According to PBEsol, Mn2CoNiGe2 (P-6m2) ((0001) in-plane biaxial strain of -1%) has a DOS within ~0.2 eV of EF of 0.779 states/eV per atom, a spin polarization around the Fermi energy of -17.40 %, a highest spin magnetic moment among all atomic sites of 2.412 μ_B, a strain-induced change in total energy of 3.620 meV per atom and a mean biaxial stress (tension positive) of -4.466 GPa.
As measured, MoSeS (P3m1) has a band gap of 1.96 eV (film, 1 layer, 13 K, scanning tunnelling spectroscopy). According to HSE06@PBE, MoSeS (P-6m2) (+1.5% biaxial strain parallel to (0001), zero out-of-plane strain) has a calculated energy gap of 0.88 eV.
At the GW (G₀W₀@PBE) level, YInN2 (R-3m) shows a calculated lowest direct bandgap of 2.598 eV.
At the PBE level, PbBi2Te4 (I-4m2) (remark: without LO-TO splitting) shows a highest phonon wavenumber at q = 0 (without LO–TO splitting) of 102 cm^-1.
According to PBEsol, Ni3Ag4 (I4/mmm) has a calculated density of 10.35 g/cc, a mean nearest-neighbour distance of 2.570 angstrom, an a-axis length of 2.761 angstrom, a lattice parameter c of 25.56 angstrom and an average distance from the Ag site to its 12 nearest neighbors of 2.768 angstrom.
According to PBEsol, LuAgSe2 (P2_12_12_1) has a calculated energy gap of 0.99 eV.
According to PET-OMat-S+D3(BJ) (machine-learned potential), Be2PI (P3m1) (fixed Be2AsI cell) has a C44 of 5.60 GPa, a ν_VRH of 0.242, a polycrystalline longitudinal sound velocity of 3.756 km/s, a speed of sound (shear waves, polycrystal) of 2.191 km/s and a Debye temperature (elastic) of 262.9 K.
According to r²SCAN, Zr2CN (P4/mmm) (under uniaxial strain of +3% in the [001] direction, other dimensions fixed) has a DOS within ~0.2 eV of EF of 0.247 states/eV per atom, a Fermi-surface average of vF of 8.285 10⁵ m/s, a strain-induced change in total energy of 16.26 meV per atom and a uniaxial stress (tension positive) of 13.06 GPa.
According to PBEsol, ordered Cr2S1.5Se1.5 (R3) (under uniaxial strain of +1.6% in the [0001] direction, other dimensions fixed) has a magnetic moment of 0.00 Bohr magnetons per atom.
According to revTPSS, SrAl2HfO6 (P4/mmm) has a directionally averaged hole effective mass (harmonic mean) of 0.807 mₑ.
In experiments on unstrained TiO2 (brookite, Pbca), the band gap is 3.2 eV (direct). At the GFN1-xTB (tight binding) level, brookite TiO2 (+3% biaxial strain parallel to (100), zero out-of-plane strain) shows a calculated lowest direct bandgap of 2.117 eV.
At the PBEsol level, CaSrTi2O6 (P4/mmm) shows an effective mass of electrons of 0.52 mₑ.
At the PET-OMat-S (machine-learned potential) level, HfWO4 (Pc) shows a compression modulus of 179 GPa.
Measurements on unstrained Cu2CdSnSe4 (I-42m) find a volume of 24.26 Å³/atom (diffraction). According to PBE, stannite Cu2CdSnSe4 ((001) in-plane biaxial strain of +2%) has a V/N of 25.6 A^3/atom.
According to r²SCAN, W2CoNi (Pmmm) has a DOS within ~0.2 eV of EF of 0.695 states/eV per atom and a Fermi-surface average of vF of 3.818 10⁵ m/s.
Experiment gives Na2MgPb (P63/mmc) a volume of 28.75 Å³/atom (293 K, diffraction). According to MACE-MPA-0 (machine-learned potential), α-Na2MgPb has a V/N of 29.1 A^3/atom.
According to MACE-MPA-0+D3(BJ) (machine-learned potential), ZnSnO3 (P2/c) has a lowest zone-center optical phonon frequency (negative if imaginary) of 51.06 cm^-1.
According to PBE, BaCaTi2O6 (P4/mmm) has a V/N of 12.3 A^3/atom.
According to PBE+D3(BJ), AgSbCl4 (P-1) has a V/N of 24.7 A^3/atom.
According to PBE, TaRhCu2 (P4/mmm) has a DOS within ~0.2 eV of EF of 1.020 states/eV per atom and a Fermi-surface average of vF of 2.907 10⁵ m/s.
At the r²SCAN level, Th2MnN3 (C2/m) shows a ΔHf of -1.56 eV atom⁻¹.
According to r2SCAN+rVV10, NiMn (P4/mmm) has a magnetic moment of 0.00 Bohr magnetons per atom.
At the PBE level, AuIn3 (P4/mmm) shows a DOS within ~0.2 eV of EF of 0.418 states/eV per atom, a Fermi-surface average of vF of 9.702 10⁵ m/s, a VRH shear modulus G of 5.56 GPa, an isotropic Young's modulus in the Voigt–Reuss–Hill (VRH) scheme of 15.89 GPa, a C11 of 48.52 GPa and a C12 of 35.87 GPa.
According to PBE+SOC, TaNbV2N4 (Pmm2) (+3% biaxial strain parallel to (001), zero out-of-plane strain) (remark: doubtful) has a DOS within ~0.2 eV of EF of 0.106 states/eV per atom.